{"formula": "tetragonal GeTi2SnS6", "sg": "P4/mmm, No. 123", "xc": "DFT (r2SCAN)", "remark": "doubtful: it includes the strain energy of another functional's geometry", "energy of formation [eV/atom]": -0.58}
{"formula": "Zr6HfGeO16", "sg": "C2", "xc": "MACE-MPA-0 (machine-learned potential)", "energy of formation [eV/atom]": -3.32}
{"formula": "tetragonal barium zinc nitride (Ba2ZnN2)", "sg": "I4/mmm, No. 139", "case": "-3% equibiaxial strain in (100)", "xc": "DFT (LDA)", "lowest optical phonon at the zone centre (negative if imaginary) [cm⁻¹]": 45.13}
{"formula": "cubic intermetallic RuAl", "sg": "P213, No. 198", "experimental value": "RuAl (Pm-3m): Poisson's ratio = 0.28 (polycrystal, experimental column of Table 8)", "xc": "DFT (LDA)", "Poisson's ratio (Hill average)": 0.321, "longitudinal speed of sound in a polycrystal [km/s]": 6.484, "transverse speed of sound in a polycrystal [km/s]": 3.330, "elastic Debye temperature [K]": 466.6}
{"formula": "α-quartz GeO2", "experimental value": "volume = 13.53 Å³/atom (diffraction)", "xc": "DFT (LDA)", "volume [Å³/atom]": 12.8}
{"formula": "PtPdSi2", "sg": "Pmn21", "xc": "PET-OMat-S (machine-learned potential)", "energy of formation [eV/atom]": -0.61}
{"formula": "Sc2CaTiO6", "sg": "R3", "xc": "hybrid DFT (HSE06)", "calculated smallest direct gap [eV]": 5.088}
{"formula": "CuAu-ordered Ga2PAs", "sg": "P-4m2, No. 115", "xc": "PET-OMAD-S (machine-learned potential)", "lowest optical phonon at the zone centre (negative if imaginary) [cm⁻¹]": 82.96}
{"formula": "Mg2Zn2S3Se", "sg": "P3m1", "case": "+1.6% biaxial strain in the (0001) plane", "xc": "hybrid DFT (HSE06)", "calculated smallest direct gap [eV]": 3.068}
{"formula": "trigonal intermetallic Ag7In3", "sg": "P3m1, No. 156", "case": "-2.25% equibiaxial strain in (0001)", "xc": "PBE+D3(BJ)", "strain normal to the (0001) plane [%]": 2.066}
{"formula": "hexagonal SiO2", "sg": "P6222, No. 180", "case": "ε_[11-20] = +2%, uniaxial", "xc": "non-SCC DFTB (tight binding)", "energy relative to the unstrained cell [meV/atom]": 2.010, "uniaxial stress, positive in tension [GPa]": 2.517}
{"formula": "orthorhombic MgSiN2", "sg": "Pna21", "case": "+3% biaxial strain in the (010) plane", "xc": "DFT-PBEsol", "mean electron mass [m_e]": 0.34}
{"formula": "trigonal CaMg2PBi", "sg": "P3m1, No. 156", "case": "+3.6% equibiaxial strain in (11-20)", "xc": "DFT-PBEsol", "lowest optical phonon at the zone centre (negative if imaginary) [cm⁻¹]": 92.11}
{"formula": "orthorhombic intermetallic MnFe2Ni9", "sg": "Cmmm, No. 65", "case": "ε_biax = +1.6% in the (001) plane, all other strains zero", "xc": "DFT-PBEsol", "net moment [μB/atom]": 1.22}
{"formula": "tetragonal Cs2InBiBrCl5", "sg": "I4mm, No. 107", "case": "ε_[001] = -0.75%, uniaxial", "xc": "DFT-PBE", "lattice constant a [Å]": 8.125, "lattice constant c [Å]": 11.74, "density [g/cm³]": 3.629, "mean distance to the nearest neighbour [Å]": 2.984, "shortest distance from Bi to its first shell of neighbours [Å]": 2.735, "longest distance from Bi to its first shell of neighbours [Å]": 2.886}
{"formula": "cubic manganese chromium oxide (MnCr2O4)", "sg": "F-43m, No. 216", "case": "+2% equibiaxial strain in (001)", "xc": "DFT (LDA)", "largest spin moment on one atom [μB]": 4.274}
{"formula": "monoclinic yttrium gallium aluminum nitride (YGaAlN3)", "sg": "P21, No. 4", "case": "ε_[010] = +2.4%, uniaxial", "xc": "DFT-PBE", "longest distance from N to its first shell of neighbours [Å]": 2.017, "mean transverse strain [%]": -0.646}
{"formula": "tetragonal Pb3S2Se", "sg": "I4/mmm, No. 139", "xc": "DFT-PBEsol", "volume [Å³/atom]": 26.6}
{"formula": "cubic thallium silver titanium fluoride (Tl2AgTiF6)", "sg": "Fm-3m, No. 225", "xc": "DFT-PBE", "volume [Å³/atom]": 18.6}
{"formula": "cubic copper sulfide (Cu3S4)", "sg": "Fd-3m, No. 227", "xc": "DFT-PBEsol", "density of states within about 0.4 eV of the Fermi level [states/eV per atom]": 0.773}
{"formula": "tetragonal intermetallic Dy4GdGa3", "sg": "I4/mcm, No. 140", "xc": "PBE+U", "volume [Å³/atom]": 25.9}
{"formula": "tetragonal lanthanum yttrium aluminum oxide (LaYAl2O6)", "sg": "I-42m, No. 121", "case": "ε_biax = +3% in the (100) plane, all other strains zero", "xc": "DFT-PBEsol", "mean distance to the nearest neighbour [Å]": 2.029, "shortest distance from O to its first shell of neighbours [Å]": 1.920, "longest distance from O to its first shell of neighbours [Å]": 1.945}
{"formula": "cubic antiperovskite MgCNi3", "case": "-2.4% equibiaxial strain in (001)", "xc": "DFT-PBE", "density of states within about 0.2 eV of the Fermi level [states/eV per atom]": 0.834}
{"formula": "trigonal mercury zinc selenide (HgZnSe2)", "sg": "P3m1, No. 156", "case": "+1.6% equibiaxial strain in (10-10)", "xc": "DFT (LDA)", "energy relative to the unstrained cell [meV/atom]": 3.640, "mean in-plane stress, positive in tension [GPa]": 1.480}
{"formula": "VMoSTe3", "sg": "P3m1", "case": "on the lattice of WMoSTe3", "xc": "HSEsol", "largest spin moment on one atom [μB]": 1.406}
{"formula": "orthorhombic intermetallic Ta4PtAl11", "sg": "C222, No. 21", "xc": "DFT-PBE", "remark": "doubtful: it includes the strain energy of another functional's geometry", "energy of formation [eV/atom]": -0.35}
{"formula": "antiferrodistortive SrTiO3", "experimental value": "band gap = 3.26 eV (perovskite, single crystal, 3 K, optical absorption)", "xc": "DFT-PBE", "calculated smallest direct gap [eV]": 1.927}
{"formula": "monoclinic titanium tin oxide (Ti2SnO6)", "sg": "C2, No. 5", "case": "+1% equibiaxial strain in (001)", "xc": "PBE0", "calculated band gap [eV]": 6.07}
{"formula": "rhombohedral rubidium yttrium sulfide (RbYS2)", "sg": "R-3m, No. 166", "xc": "DFT (r2SCAN)", "lowest optical phonon at the zone centre (negative if imaginary) [cm⁻¹]": 78.07}
{"formula": "monoclinic potassium lithium niobium oxide (KLiNb2O6)", "sg": "C2, No. 5", "case": "+1.6% equibiaxial strain in (001)", "xc": "PET-MAD-S 1.6 (machine-learned potential)", "energy relative to the unstrained cell [meV/atom]": 4.752, "mean in-plane stress, positive in tension [GPa]": 3.423}
{"formula": "monoclinic GeSi3", "sg": "P21/m, No. 11", "case": "1.5 GPa", "xc": "Tersoff (force field)", "lowest optical phonon at the zone centre (negative if imaginary) [cm⁻¹]": 127.5}
{"formula": "Sr2Ca2As2O", "sg": "Cmm2", "case": "-2% biaxial strain in the (100) plane", "xc": "PET-OMAD-S (machine-learned potential)", "volume [Å³/atom]": 23.7}